| compound | symmetry | case | theory | remark | result | measured |
|---|---|---|---|---|---|---|
| Se4SiSn | #5 | -4.5% (010) biaxial strain | DFT (PBE) | doubtful | direction-averaged hole mass mh (harmonic mean) 0.913 m_0 | - |
| CrF10K2V | #26 | - | DFT (r2SCAN) | - | net spin moment 0.21 μB per atom | - |
| TiW7 | #65 | - | GFN1-xTB (tight binding) | - | cell volume per atom 16.7 A^3/atom | - |
| Ba3Nb2O9Sr | #194 | -0.75% (0001) biaxial strain | PET-OMat-S+D3(BJ) (machine-learned potential) | - | cell volume per atom 16.7 A^3/atom | unstrained Ba3Nb2O9Sr (P63/mmc): volume = 16.33 Å³/atom (diffraction) |
| BaSrTi2O6 (BST 50/50) | #38 | - | DFT (PBEsol) | - | maximum first-shell bond length around barium 2.865 Å | - |
| NbO4V | #44 | - | DFT-LDA | - | largest local spin magnetic moment μ_spin 1.474 μB | - |
| GeBiSbTe4 | P2 | -1.2% biaxial strain in the (001) plane | DFT-LDA | - | cell volume per atom 31.4 A^3/atom | - |
| HgLiP | #216 | +1% (111) biaxial strain | DFT (PBE) | - | lowest zone-center optical phonon frequency (negative if imaginary) 131.6 cm⁻¹ | - |
| Na3As-type trisodium antimonide | - | - | MACE-MPA-0 (machine-learned potential) | - | lowest zone-center optical phonon frequency (negative if imaginary) 45.30 cm⁻¹ | - |
| BaO6SrZr2 | #123 | 1.5 GPa | DFT (PBEsol) | - | cell volume per atom 14.2 A^3/atom | - |
| zinc-blende gallium monoarsenide | - | -1.5% (110) biaxial strain | MACE-MPA-0 (machine-learned potential) | - | E_strain 4.491 meV atom⁻¹; mean in-plane normal stress in the tension-positive convention -2.069 GPa | - |
| In6SSe5 | - | two-dimensional (2D) nanosheet, ε_biax = +1% in plane | DFT (PBE) | doubtful | ionisation energy 5.91 eV | - |
| Li3Si | #221 | - | DFT (PBE) | - | theoretical bandgap 0.00 eV | - |
| Ge5N8Si | #6 | uniaxial strain ∥ [001]: +2% | DFT (PBE) | - | unit-cell parameter a 8.020 Å; lattice constant b 3.072 Å; unit cell dimension c 8.211 Å; ρ 4.802 g/cm3; ⟨dNN⟩ 1.824 Å; shortest Ge–neighbor distance in the first coordination shell 1.835 Å | - |
| Ge3Si7 | Cm | - | GFN1-xTB (tight binding) | - | cell volume per atom 22.6 A^3/atom | - |
| InSn3 | #225 | - | DFT (PBEsol) | doubtful | average band velocity magnitude at EF 10.70 10⁵ m/s | - |
| NiGe (nickel monogermanide) | #221 | - | DFT (PBEsol) | - | electronic density of states near the Fermi level (within about 0.2 eV) 0.535 states/eV per atom; average band velocity magnitude at EF 6.277 10⁵ m/s | - |
| FeNi2Pt | #47 | -0.8% (001) biaxial strain | MACE-MPA-0 (machine-learned potential) | - | E_strain 1.690 meV atom⁻¹; mean in-plane normal stress in the tension-positive convention -2.693 GPa | - |
| NiPt2Ru | #123 | uniaxial strain ∥ [110]: -1.2% | DFT (PBEsol) | doubtful | average band velocity magnitude at EF 2.764 10⁵ m/s | - |
| In2S2Se | #164 | - | PBE+D3(BJ) | - | cell volume per atom 26.9 A^3/atom | - |
| Ca2MnO8Ti2 | #12 | -1% (001) biaxial strain | DFT (PBEsol) | - | unit-cell parameter a 10.92 Å; lattice constant b 5.966 Å; unit cell dimension c 4.955 Å; ρ 3.922 g/cm3; ⟨dNN⟩ 1.950 Å; shortest Ti–neighbor distance in the first coordination shell 1.891 Å | - |
| alpha-cobaltous sulfate | - | -1.2% (100) biaxial strain | DFT (r2SCAN) | - | largest local spin magnetic moment μ_spin 2.728 μB; E_strain 1.651 meV atom⁻¹; mean in-plane normal stress in the tension-positive convention -1.495 GPa | unstrained CoSO4 (α, Cmcm): ordered moment = 3.3 μB (for Co, 4.2 K) |
| GeTe (germanium(II) telluride) | #216 | - | DFT (PBE) | - | E − E(R3m) 253.1 meV atom⁻¹ | - |
| RbScFeN2 | P-4m2 | - | MACE-MPA-0 (machine-learned potential) | not the ground state | cell volume per atom 19.7 A^3/atom | - |
| NiAs2 (nickel diarsenide) | #15 | - | DFT (PBE) | - | cell volume per atom 18.3 A^3/atom | NiAs2 (Pnnm): volume = 16.29 Å³/atom (diffraction) |
| ZrSi (zirconium monosilicide) | #194 | +1.6% (0001) biaxial strain | DFT (r2SCAN) | doubtful: the k-mesh, or the interpolation on it, may be too coarse | electronic density of states near the Fermi level (within about 0.2 eV) 0.274 states/eV per atom; average band velocity magnitude at EF 5.237 10⁵ m/s | - |
| BrH5K2Os | #107 | - | RPBE | not the ground state | cell volume per atom 20.3 A^3/atom | - |
| ClMoPZr | #25 | - | PBE+D3(BJ) | - | theoretical bandgap 0.00 eV | - |
| GeO8Si3 | #12 | +1.5% (100) biaxial strain | HSE06@PBE | - | theoretical lowest direct bandgap 5.610 eV | - |
| CoMn2NiSb2 | #160 | 12 GPa | PW91 | - | net spin moment 1.17 μB per atom | - |
| ReW | #65 | -2% (100) biaxial strain | DFT (r2SCAN) | doubtful: differences from other cells or methods may come from unequal k-meshes, smearings or other settings | lowest zone-center optical phonon frequency (negative if imaginary) 102.9 cm⁻¹ | - |
| Pb2ZrTiO6 (lead zirconate titanate 50/50) | #25 | - | DFT-LDA | doubtful: it includes the strain energy of another functional's geometry | formation enthalpy -2.80 eV/atom | - |